Calculated properties

hexagonal rhenium diboride (space group No. 194); r2SCAN+D4; formation enthalpy: -0.47 eV/atom
Tl2Te (dithallium telluride) (space group No. 15); DFT (r2SCAN); formation enthalpy: -0.37 eV/atom; vs experiment: formation enthalpy -80.3 kJ/mol (298 K)
A15 Cr3Ga, geometry optimized with r2SCAN; RPA; formation enthalpy: 0.06 eV/atom; vs experiment: formation enthalpy -47.2 kJ/mol, or -0.1223 eV/atom (powder, 298 K, direct synthesis calorimetry)
BaSO4 (barium sulfate) (space group No. 62); vdW-DF3-opt2; formation enthalpy: -2.40 eV/atom; vs experiment: formation enthalpy -1465 kJ/mol (barite, 298 K)
MoF5 (molybdenum pentafluoride) (space group No. 12); DFT (r2SCAN); formation enthalpy: -2.67 eV/atom; vs experiment: formation enthalpy -1387.4 kJ/mol (monoclinic, 298 K)
MoSi2-type Hf2Cu; HSE06, corrected for spin-orbit coupling; formation enthalpy: -0.14 eV/atom
kesterite-type copper zinc tin sulfide; B3LYP; formation enthalpy: -0.61 eV/atom; vs experiment: formation enthalpy -468 kJ/mol (at 298 K, by reaction calorimetry from simple sulphides)
CsCuS6 (space group No. 2); PBE+D3; formation enthalpy: -0.35 eV/atom
Sc2Co (space group No. 140); vdW-DF-cx; formation enthalpy: -0.26 eV/atom; vs experiment: formation enthalpy -80.09 kJ/mol (powder, direct synthesis calorimetry)
Ba5(BO3)3F (space group Pnma); vdW-DF-cx; formation enthalpy: -3.02 eV/atom
rock-salt lanthanum monoselenide (space group No. 225); PBE0; formation enthalpy: -2.21 eV/atom; vs experiment: formation enthalpy -405 kJ/mol (cubic, 298 K)
CsCl-type ZrIr; DFT (r2SCAN); formation enthalpy: -0.84 eV/atom